Calculated properties

Compound  Symmetry  System  Theory  Remark  Result  lab value
RhPt3Zn4  P4/mmm  gallium incorporated on the zinc sublattice (GaZn), on 1 of 16 sublattice sites  DFT-HSE06  -  substitution energy E_sub -0.20 eV  -
Cd3Zn2S2Te3  R3m  -  HSE12s  -  theoretical minimum direct band gap 0.857 eV  -
Te2As2S  P-1  free-standing 2D crystal, 1 ML  rVV10  -  theoretical electronic band gap 0.32 eV  -
K2YO6I  Fm-3m  (110) surface, 8.7 Å film  DFT-r2SCAN  -  theoretical electronic band gap 1.96 eV  -
Ca2Mg3Au2Ga  Cm  (010) surface plane, 6.5 Å thick film  SOGGA  -  electronic density of states near the Fermi level (within about 0.2 eV) 0.526 states/eV per atom  -
Sr3GeO5  P-43m  neutral vacant strontium site (VSr), vs. pure elements, 36 atoms/cell  DFT-r2SCAN  -  formation enthalpy 7.81 eV  -
spinel GeCu2O4  -  -  r²SCAN+rVV10  not the ground state  theoretical largest spacing between adjacent energy levels near the Fermi level 0.725 eV; theoretical HOMO-LUMO gap 0.725 eV  -
Sc4InGaN2  P-6m2  neutral vacant indium site (VIn), supercell of 32 atoms  BEEF-vdW  -  electronic density of states near the Fermi level (within about 0.4 eV) 0.569 states/eV per atom  -
Ca3La4  I4/mmm  (101) surface, 7.4 Å film  DFT-r2SCAN  -  surface formation energy 0.68 J/m2  -
Mg2Zn3S3Te2  R3m  (11-20) surface plane, 8.2 Å thick film  DFT-PBEsol  -  theoretical electronic band gap 2.17 eV  -
FeCo3  R-3m  (11-20) surface plane, 3.7 Å thick film  DFT-PBEsol  -  electronic density of states near the Fermi level (within about 0.2 eV) 1.237 states/eV per atom; maximum spin magnetic moment on a single atom 2.918 μB  -
Ni3Sn2Sb  Cmcm  (110) surface plane, 5.9 Å thick film  HSEsol  doubtful: it includes the strain energy of another functional's geometry  surface formation energy 1.38 J/m2  -
CuGe2P3  Imm2  -  SevenNet-l3i5 (machine-learned potential)  -  modulus of rigidity (Hill average) 32.24 GPa; E_VRH 85.31 GPa; Poisson's ratio (Voigt–Reuss–Hill average) 0.323; polycrystalline longitudinal sound velocity 5.378 km/s; speed of sound (shear waves, polycrystal) 2.749 km/s; Debye temperature derived from elastic moduli 340.2 K  CuGe2P3 (sphalerite, F-43m): Debye temperature 710 K (calorimetric, high-temperature limit, approximate, from heat capacity at 180-550 K, heat flow calorimetry)
Mn2Ga2Se5  -  free-standing 2D crystal  DFT-HSE06  not the ground state  electronic density of states near the Fermi level (within about 0.4 eV) 0.019 states/eV per atom; maximum spin magnetic moment on a single atom 4.615 μB  -
VRh  P4/mmm  (110) surface, 15.3 Å film  DFT-PBEsol  -  electronic density of states near the Fermi level (within about 0.2 eV) 1.081 states/eV per atom  -
Y3CuSiSe7  P63  iodine incorporated on the selenium sublattice (ISe) (site 2 of 3), on 1 of 14 sublattice sites  HSE03  -  theoretical largest spacing between adjacent energy levels near the Fermi level 2.155 eV; theoretical HOMO-LUMO gap 0.000 eV; net spin magnetisation per cell 1 μB; maximum spin magnetic moment on a single atom 0.200 μB  -
NiSi  Pmmn  gallium incorporated on the nickel sublattice (GaNi), on 1 of 16 sublattice sites  rev-vdW-DF2  -  electronic density of states near the Fermi level (within about 0.4 eV) 0.357 states/eV per atom  -
UBi2  P4/nmm  -  EV93  not the ground state  electronic density of states near the Fermi level (within about 0.2 eV) 1.996 states/eV per atom; spin polarization near EF 77.87 %; maximum spin magnetic moment on a single atom 2.209 μB  ordered moment 2.1 μB (for U)
NbRuCoNi  Pmmm  neutral niobium on the cobalt site (NbCo), supercell of 32 atoms  DFT-PBEsol  -  electronic density of states near the Fermi level (within about 0.4 eV) 0.878 states/eV per atom; spin polarization near EF -7.37 %; net spin magnetisation per cell 4.381 μB; maximum spin magnetic moment on a single atom 0.733 μB  -
HfAuAg  I4mm  neutral Hf vacancy, 27-atom cell, from the pure elements  rev-vdW-DF2  doubtful: it includes the strain energy of another functional's geometry  formation enthalpy 1.15 eV  -
Pd4Te  P-421c  -  rev-vdW-DF2  -  formation energy from the elements -0.15 eV atom⁻¹  -
PtNi3  R-3m  (11-20) surface, 6.5 Å film  DFT (LDA)  -  electronic density of states near the Fermi level (within about 0.2 eV) 1.858 states/eV per atom; spin polarization near EF -67.31 %; maximum spin magnetic moment on a single atom 0.793 μB  -
Ba2AuSi  R3m  (11-20) surface plane, 4.4 Å thick film  DFT-HSE06  doubtful  electronic density of states near the Fermi level (within about 0.2 eV) 0.486 states/eV per atom  -
AgCu19  P-1  neutral vacant copper site (VCu) (site 9 of 10), Ag-rich environment, 40 atoms per supercell  rev-vdW-DF2  doubtful: it includes the strain energy of another functional's geometry  formation enthalpy 0.99 eV  -
Ge2SeTe  Pmc21  -  rev-vdW-DF2  -  electron effective mass 0.23 m0  -
Pd  R-3m  (0001) surface plane, 20.4 Å thick film  rVV10  doubtful: it includes the strain energy of another functional's geometry  surface formation energy 1.54 J/m2  Pd (fcc, Fm-3m): mean surface energy 2.1 J/m²
Sc5AlN6  Pmmm  neutral vacant scandium site (VSc) (site 1 of 3), supercell of 48 atoms  DFT-PBEsol  -  net spin magnetisation per cell 1.091 μB; maximum spin magnetic moment on a single atom 0.121 μB  -
Co4Ga3Al  P4/mmm  (110) surface plane, 8.0 Å thick film  DFT-r2SCAN  -  electronic density of states near the Fermi level (within about 0.2 eV) 0.640 states/eV per atom  -
wolframite NiWO4  -  arsenic incorporated on the tungsten sublattice (AsW), x_As = 25%  DFT-HSE06  not the ground state  theoretical largest spacing between adjacent energy levels near the Fermi level 2.051 eV; theoretical HOMO-LUMO gap 0.424 eV; net spin magnetisation per cell 7 μB; maximum spin magnetic moment on a single atom 1.735 μB  undoped NiWO4 (wolframite, P2/c): band gap 2.97 eV
Pd2SnP  Pnma  -  DFT-PBEsol  -  lowest q = 0 optical phonon frequency ν_opt (minus sign if imaginary) 40.76 cm^-1  -
In2Al4P5Sb  P3m1  neutral vacant aluminum site (VAl) (site 1 of 4), vs. pure elements, 36 atoms/cell  DFT-HSE06  doubtful: it includes the strain energy of another functional's geometry  formation enthalpy 2.73 eV  -
Ta2NiS4  P-3m1  free-standing 2D crystal, 1 ML  v2-sregTM  -  net magnetic moment μ 0.16 μB/atom  -